First-principles data

compound; space group; system; experiment; functional; remark; result
Li4NCl; R-3m; -1% biaxial strain in the (0001) plane; -; GLLB-SC; doubtful; hole effective mass (harmonic mean over directions) 1.379 m_e
CaCu2As2; P-3m1; -; -; r2SCAN; -; "DOS within ~0.2 eV of E_F 0.577 states/eV per atom; directionally averaged bare plasma frequency 4.322 eV; ħω_p,ab 4.901 eV; c-axis unscreened plasma energy 2.827 eV; product of resistivity and electron mean free path, averaged over directions 13.66 10⁻¹⁶ Ω m²; (ρλ)_ab 10.53 10⁻¹⁶ Ω m²"
ordered Sr0.5Ca0.5CuGa; P-3m1; -; -; PBEsol; -; DOS within ~0.2 eV of E_F 0.718 states/eV per atom
VGeSb; I4mm; -; -; PBEsol; -; atomic volume 17 Å³/atom
Nb2PdSi2; Immm; -; -; PBEsol; -; DOS within ~0.2 eV of E_F 0.337 states/eV per atom
Ti3Mn2Fe; P4/mmm; +3% biaxial strain in the (001) plane; -; GAM; "doubtful; without LO-TO splitting"; highest optical phonon frequency at Γ 240 cm-1
diamond cubic Si; Fd-3m; -; volume 20.02 Å³/atom (diffraction); AFQMC; -; atomic volume 20 Å³/atom
MgCd2As2; P-3m1; -; -; r2SCAN+rVV10; -; hole effective mass (harmonic mean over directions) 0.372 m_e
Zr5Zn; P4/mmm; -; -; MACE-MPA-0 (machine-learned potential); without LO-TO splitting; highest optical phonon frequency at Γ 156 cm-1
Mg2Sc6O; Fm-3m; -; -; PBEsol+U; -; lowest zone-center optical phonon frequency (negative if imaginary) 59.41 cm-1
Ta2Sn2S7Se; P3m1; -1.5% uniaxial strain along [11-20]; -; r2SCAN+D3(BJ); -; lowest zone-center optical phonon frequency (negative if imaginary) 17.20 cm-1
Pd2P4S11O; P2; -; -; PBEsol; -; "transverse wave speed c_T in a polycrystalline solid 1.969 km/s; Debye temperature from elastic constants 237.2 K"
FePd3; I4/mmm; -; FePd3 (Pm-3m): ordered moment 3 μB (for Fe, atomically ordered, neutron diffraction); PBEsol; -; "elastic constant C12 176.0 GPa; elastic constant C13 170.5 GPa; elastic constant C33 264.5 GPa; elastic constant C44 106.8 GPa; largest on-site spin moment 3.270 μ_B; Poisson's ratio (Voigt–Reuss–Hill average) 0.336"
ZrNbAlC; P6_3mc; -; -; HSEsol+SOC; -; atomic volume 15 Å³/atom
CsSnFBr2; P21/m; at 1.5 GPa; -; HSE06; -; lowest zone-center optical phonon frequency (negative if imaginary) 19.34 cm-1
Ta2VFeCo2; C2/m; -; -; PBEsol; -; "polycrystalline longitudinal sound velocity 5.802 km/s; transverse wave speed c_T in a polycrystalline solid 3.129 km/s; Debye temperature from elastic constants 445.0 K"